Calculated properties

rev-vdW-DF2 predicts that TaMo2Te6 (P-6m2) has a D(E) averaged from about 0.2 eV below to about 0.2 eV above EF of 0.381 states/eV per atom. vdW-DF3-opt1 predicts that TiSnPtSe6 (P3m1) (+2% uniaxial deformation along [1-100]) has a D(E) averaged from about 0.2 eV below to about 0.2 eV above EF of 0.233 states/eV per atom. v2-sregTM gives TiWB2 (Amm2) a D(E) averaged from about 0.2 eV below to about 0.2 eV above EF of 0.209 states/eV per atom. revTPSS predicts that Ti8In (I4/mmm) has a D(E) averaged from about 0.2 eV below to about 0.2 eV above EF of 1.221 states/eV per atom. DFT (LDA) predicts that TiNi4In3 (I4/mmm) has a D(E) averaged from about 0.2 eV below to about 0.2 eV above EF of 0.445 states/eV per atom. rVV10+SOC gives USbTe (P4/nmm) a D(E) averaged from about 0.2 eV below to about 0.2 eV above EF of 1.529 states/eV per atom, a max. atomic spin moment ms of 2.106 μ_B and a largest magnitude of the atomic orbital moment μL of 2.501 μ_B. In the lab, it shows an ordered moment of 1.93 μB (tetragonal P4/nmm, single crystal, for U, magnetization). hybrid DFT (HSE06) predicts that CrFeCo4Al2 (R-3m) has a D(E) averaged from about 0.2 eV below to about 0.2 eV above EF of 0.425 states/eV per atom, a spin polarisation near the Fermi level of -33.46 % and a max. atomic spin moment ms of 3.176 μ_B. DFT (r2SCAN) gives Al4N2PAs (R3m) a D(E) averaged from about 0.2 eV below to about 0.2 eV above EF of 0.076 states/eV per atom. rSCAN predicts that BiSbSe3 (C2/m) has a D(E) averaged from about 0.2 eV below to about 0.2 eV above EF of 0.059 states/eV per atom. DFT (PBEsol) gives TaNbPd4 (Cmmm) ((001) plane strained biaxially by -2%) a D(E) averaged from about 0.2 eV below to about 0.2 eV above EF of 0.583 states/eV per atom, a strain energy per atom of 19.44 meV/atom and an average in-plane normal stress (+ tensile, − compressive) of -10.59 GPa. HSE12 predicts that TiTaIrNi5 (Pmm2) ((010) plane strained biaxially by -0.5%) (remark: doubtful) has a D(E) averaged from about 0.2 eV below to about 0.2 eV above EF of 0.186 states/eV per atom. N12 gives Pd3Si4 (C2/m) (+2% equibiaxial strain in (001), other strain components zero) a D(E) averaged from about 0.2 eV below to about 0.2 eV above EF of 0.363 states/eV per atom. r2SCAN+rVV10 predicts that TiZrTaSe6 (P3m1) (+3% equibiaxial strain in (0001), other strain components zero) has a D(E) averaged from about 0.2 eV below to about 0.2 eV above EF of 0.407 states/eV per atom, a strain energy per atom of 18.75 meV/atom and an average in-plane normal stress (+ tensile, − compressive) of 4.075 GPa. DFT (LDA) gives ScTe (P63/mmc) (+1% biaxial strain in the (0001) plane) a D(E) averaged from about 0.2 eV below to about 0.2 eV above EF of 0.532 states/eV per atom, a strain energy per atom of 1.296 meV/atom and an average in-plane normal stress (+ tensile, − compressive) of 0.877 GPa. BEEF-vdW gives Ti2Cu6B (Fm-3m) (lattice parameters set to Ti2Ir6B values) a D(E) averaged from about 0.2 eV below to about 0.2 eV above EF of 0.900 states/eV per atom, a spin polarisation near the Fermi level of 25.78 % and a max. atomic spin moment ms of 1.113 μ_B. PBEsol+SOC gives Ca2PdAu3In2 (P3m1) (at 2 GPa) a D(E) averaged from about 0.2 eV below to about 0.2 eV above EF of 0.473 states/eV per atom. DFT (PBEsol) gives Rh2Co3 (Fmmm) (at 10 GPa) a D(E) averaged from about 0.2 eV below to about 0.2 eV above EF of 1.599 states/eV per atom, a spin polarisation near the Fermi level of -48.17 % and a max. atomic spin moment ms of 1.740 μ_B. DFT (PBEsol) gives TaB (tantalum monoboride) (Fm-3m) a D(E) averaged from about 0.2 eV below to about 0.2 eV above EF of 0.183 states/eV per atom, an avg. Fermi velocity vF of 6.302 10⁵ m/s, a VRH shear modulus G of 172.9 GPa, an E_VRH of 427.2 GPa, a C11 of 619.3 GPa and a C12 of 93.77 GPa. DFT (r2SCAN) gives Hf2Zr2CN3 (P3m1) (+3% equibiaxial strain in (0001), other strain components zero) a D(E) averaged from about 0.2 eV below to about 0.2 eV above EF of 0.247 states/eV per atom and an average in-plane normal stress (+ tensile, − compressive) of 17.52 GPa. r2SCAN+rVV10 predicts that Ba2AgTl4Al3 (P-4m2) has a D(E) averaged from about 0.2 eV below to about 0.2 eV above EF of 0.386 states/eV per atom. LAK predicts that Au3Cu (I4/mmm) has a D(E) averaged from about 0.2 eV below to about 0.2 eV above EF of 0.258 states/eV per atom and an avg. Fermi velocity vF of 12.30 10⁵ m/s. v2-sregTM predicts that V2NbGa2 (P4/mbm) (-1.6% uniaxial deformation along [110]) has a D(E) averaged from about 0.2 eV below to about 0.2 eV above EF of 0.498 states/eV per atom. hybrid DFT (HSE06) gives CaLaIr4As4 (P4/mmm) a D(E) averaged from about 0.2 eV below to about 0.2 eV above EF of 0.310 states/eV per atom. DFT (LDA) predicts that Ag5Cu3 (P2/m) has a D(E) averaged from about 0.2 eV below to about 0.2 eV above EF of 0.311 states/eV per atom. HSEsol predicts that NiAgPd2In2 (P3m1) has a D(E) averaged from about 0.2 eV below to about 0.2 eV above EF of 0.322 states/eV per atom. DFT (r2SCAN) predicts that B2 MnPd ((111) plane strained biaxially by -3%) (remark: not the ground state) has a D(E) averaged from about 0.2 eV below to about 0.2 eV above EF of 0.495 states/eV per atom, a spin polarisation near the Fermi level of -45.82 %, a max. atomic spin moment ms of 4.112 μ_B, a strain energy per atom of 23.77 meV/atom and an average in-plane normal stress (+ tensile, − compressive) of -8.884 GPa. Experimentally, unstrained MnPd (P4/mmm) has an ordered moment of 4.4 μB (for Mn, neutron diffraction). DFT (PBEsol) gives BaCaSnBiO6 (F-43m) a D(E) averaged from about 0.2 eV below to about 0.2 eV above EF of 0.107 states/eV per atom. DFT (LDA) gives Nb5Mo3 (P4/mmm) (at 20 GPa) (remark: doubtful: the k-mesh, or the interpolation on it, may be too coarse) a D(E) averaged from about 0.2 eV below to about 0.2 eV above EF of 0.657 states/eV per atom. DFT (PBEsol) gives PdFeO2 (R-3m) a D(E) averaged from about 0.2 eV below to about 0.2 eV above EF of 0.935 states/eV per atom, an avg. Fermi velocity vF of 1.682 10⁵ m/s, a spin polarisation near the Fermi level of -79.55 % and a max. atomic spin moment ms of 1.048 μ_B. DFT (r2SCAN) predicts that HfNb4N5 (C2/m) has a D(E) averaged from about 0.2 eV below to about 0.2 eV above EF of 0.356 states/eV per atom. LAK gives SnGe3 (I-42d) a D(E) averaged from about 0.2 eV below to about 0.2 eV above EF of 0.006 states/eV per atom. DFT (r2SCAN) gives MoCo4Cu (I422) a D(E) averaged from about 0.2 eV below to about 0.2 eV above EF of 1.034 states/eV per atom, a spin polarisation near the Fermi level of -55.34 % and a max. atomic spin moment ms of 1.574 μ_B.